We ran HSE06 hybrid DFT on BeCuGaSe<sub>3</sub> (Cc, No. 9) and found that its computed E<sub>g</sub>^dir is 2.155 eV.
We ran DD-r2SCANH on Sr<sub>3</sub>Al<sub>3</sub>Si<sub>2</sub>SbO<sub>14</sub> (P321, No. 150) and found that its computed E<sub>g</sub>^dir is 7.838 eV.
We ran HISS+SOC on AuCoO<sub>2</sub> (P6<sub>3</sub>/mmc, No. 194) (-2.25% uniaxial strain parallel to [0001]) and found that its computed E<sub>g</sub>^dir is 2.418 eV.
We ran B3PW91 on ordered MgTe<sub>0.2</sub>Se<sub>0.8</sub> (Immm, No. 71) and found that its computed E<sub>g</sub>^dir is 2.115 eV.
When LuAgO<sub>2</sub> (P6<sub>3</sub>/mmc, No. 194) is calculated with r2SCAN+rVV10, the computed E<sub>g</sub>^dir is 2.714 eV.
When CdZn3SnO6 (R3m) is calculated with HSE06 hybrid DFT, the computed E<sub>g</sub>^dir is 1.309 eV.
We ran evGW0@r2SCAN on rock salt KBr (-3% uniaxial strain parallel to [111]) and found that its computed E<sub>g</sub>^dir is 7.688 eV. Experimentally, unstrained KBr (Fm-3m) has a band gap of 7.4 eV.
We ran HSE06 hybrid DFT on PbZn<sub>5</sub>S<sub>4</sub>Se<sub>2</sub> (P3m1, No. 156) and found that its computed E<sub>g</sub>^dir is 1.769 eV.